{"formula": "LuV2O6", "sg": "P-1", "xc": "r2SCAN+U", "magnetic moment [μB per atom]": 0.0}
{"formula": "Zn4TeSe3", "sg": "R3m", "xc": "r2SCAN and r2SCAN+rVV10", "electronic permittivity": 6.83, "ionic permittivity": 2.93, "refractive index": 2.61, "birefringence": 0.006, "reflectance below the gap": 0.199, "electronic polarisability [Å³ per formula unit]": 30.0}
{"formula": "CaPO3F·2H2O", "sg": "P-1", "case": "mobile electrons", "xc": "r2SCAN with spin–orbit coupling", "Seebeck coefficient at 300 K (doping 1e+18 per cm³) [μV/K]": -412, "Seebeck coefficient at 300 K (doping 1e+19 per cm³) [μV/K]": -221, "Seebeck coefficient at 300 K (doping 1e+20 per cm³) [μV/K]": -72}
{"formula": "Na2CaP4O12", "sg": "P4/nbm", "case": "temperature: 600 K", "xc": "DFT-r2SCAN", "frequency below which heat is carried in 100 nm grains (50%) [cm-1]": 110, "frequency below which heat is carried in 100 nm grains (90%) [cm-1]": 553}
{"formula": "Sr3TeO6 (tristrontium tellurate)", "sg": "P2_1/c", "case": "temperature: 300 K", "xc": "DFT-r2SCAN", "lattice thermal conductivity [W/(m K)]": 2.1, "isotopically pure lattice thermal conductivity [W/(m K)]": 2.1, "lattice thermal conductivity in 100 nm grains [W/(m K)]": 1.7, "lattice thermal diffusivity [mm²/s]": 0.92, "isochoric heat capacity [MJ/(m³ K)]": 2.24, "heat capacity weighted anharmonic linewidth percent of frequency": 3.2}
{"formula": "CaWF5", "sg": "C2/c", "xc": "r2SCAN+U and HSE06", "static dielectric constant": 5}
{"formula": "Sc2TeO6 (scandium tellurate)", "sg": "P321", "xc": "DFT-r2SCAN", "remark": "signs depend on the cell's orientation", "piezoelectric strain coefficient (d11) [pC/N]": 1.1, "piezoelectric strain coefficient (d14) [pC/N]": 0.3}
{"formula": "AgVF6", "sg": "C2/m", "xc": "DFT-r2SCAN", "remark": "has imaginary modes", "electronic permittivity": 4.20, "refractive index": 2.05, "birefringence": 0.218, "reflectance below the gap": 0.119, "electronic polarisability [Å³ per formula unit]": 14.2, "highest polar longitudinal frequency [cm-1]": 717}
{"formula": "CaBiO3", "sg": "R3", "xc": "DFT-r2SCAN", "elastic constant (C15) [GPa]": -2.9}
{"formula": "low-temperature monoclinic barium bismuth oxide", "sg": "P2_1/c", "case": "temperature: 300 K", "xc": "DFT-r2SCAN", "lattice thermal conductivity [W/(m K)]": 1.2, "isotopically pure lattice thermal conductivity [W/(m K)]": 1.2, "lattice thermal conductivity in 100 nm grains [W/(m K)]": 1.2, "lattice thermal diffusivity [mm²/s]": 0.56, "isochoric heat capacity [MJ/(m³ K)]": 2.21, "heat capacity weighted anharmonic linewidth percent of frequency": 6.9, "experimental value": "BaBiO3 (C2/m): thermal conductivity 1.2 W/(m K) (polycrystal, 300 K, steady state)"}
{"formula": "NdSF", "sg": "P4/nmm", "case": "hole carriers", "xc": "r2SCAN with spin–orbit coupling", "Seebeck coefficient at 900 K (doping 1e+18 per cm³) [μV/K]": 728, "Seebeck coefficient at 900 K (doping 1e+19 per cm³) [μV/K]": 530, "Seebeck coefficient at 900 K (doping 1e+20 per cm³) [μV/K]": 337, "Seebeck coefficient at 900 K (doping 1e+21 per cm³) [μV/K]": 172}
{"formula": "Ba(BrO3)2 (barium bromate)", "sg": "C2/c", "xc": "DFT-r2SCAN", "rms displacement along one axis at 0 K (Ba) [Å]": 0.040, "rms displacement along one axis at 0 K (Br) [Å]": 0.044, "rms displacement along one axis at 0 K (O) [Å]": 0.071}
{"formula": "Y2Ir2Cu", "sg": "Immm", "xc": "DFT-r2SCAN", "superconducting gap [meV]": 0.095, "London penetration depth [nm]": 60, "coherence length [nm]": 680, "Sommerfeld coefficient with phonon enhancement [mJ/(K² mol of formula units)]": 10, "states of both spins at Fermi level [per eV per atom]": 0.57, "plasma energy [eV]": 4.0}
{"formula": "CuAuSn", "sg": "I4/mmm", "xc": "PBEsol with spin–orbit coupling", "phonon energy below which half of the resistivity at 77 K lies [meV]": 6.8}
{"formula": "BaF4", "sg": "P2_1/m", "xc": "DFT-r2SCAN", "formation energy [eV per atom]": -2.5}
{"formula": "RbNa7Co2O6", "sg": "C2/m", "case": "at 300 K", "xc": "r2SCAN+U", "median free path (heat carriers) [nm]": 2.5, "median speed (heat carriers) [km/s]": 2.0, "median lifetime (heat carriers) [ps]": 1.3}